Computed values

crystal	symmetry	system	method	remark	result	observed
AlB2-type HfB2	P6/mmm	+2% uniaxial strain along [1-100]	PBEsol	-	D(E) averaged from about 0.2 eV below to about 0.2 eV above EF 0.099 states/eV per atom; strain energy 6.821 meV atom⁻¹; uniaxial stress σ (positive in tension) 11.01 GPa	-
Hf2TiSe6	R-3, No. 148	biaxially strained by -3% in the (0001) plane	r²SCAN+D3(BJ)	-	minimum optical phonon frequency ω_min at the Γ point (imaginary modes negative) 61.67 cm^-1	-
molybdenum monoarsenide	P-6m2, No. 187	-3% uniaxial deformation along [0001]	SevenNet-0 (machine-learned potential)	-	cell volume per atom 16.4 A^3/atom	-
Ni3N	P6322	+2.4% biaxial strain in the (10-10) plane, other dimensions held	PET-OMAD-S (machine-learned potential)	-	strain energy 15.23 meV atom⁻¹; mean in-plane normal stress in the tension-positive convention 10.06 GPa	-
PbSi3Ge4	R3m, No. 160	-	LAK	doubtful: it includes the strain energy of another functional's geometry	ΔEf 0.19 eV per atom	-
Cu3Au-type Pt3Mg	-	-	HSE06	-	cell volume per atom 15.0 A^3/atom	Pt3Mg (P4/mmm): volume 14.00 Å³/atom (diffraction)
V5Cu	Cmmm, No. 65	-	optB88-vdW	-	D(E) averaged from about 0.2 eV below to about 0.2 eV above EF 1.079 states/eV per atom	-
SrMg2Hf2O7	I4/mmm	-	r2SCAN	-	computed bandgap 4.29 eV	-
ZnN2F2	C2/m, No. 12	-	HSE06+D3(BJ)	-	computed bandgap 7.27 eV	-
ordered SnS1.5Te0.5	C2/m, No. 12	-	LDA	-	ΔEf -0.35 eV per atom	-
InAlPAs	Pmm2	-1.2% biaxial strain in the (010) plane	r²SCANh	-	computed minimum direct band gap 2.040 eV	-
Y2In2SeS5	P1	-	PBEsol	-	⟨ε∞⟩ 8.205; long-wavelength refractive index n∞ averaged over polarisation directions 2.864	-